r2SCAN run on MnPd₆Bi (No. 225) finished: mean atomic volume = 16.1 Å^3/atom
r2SCAN run on YIn (P4/mmm), no spin finished: mean atomic volume = 26.4 Å^3/atom; vs observed: YIn (Pm-3m): volume = 27.65 Å³/atom (diffraction)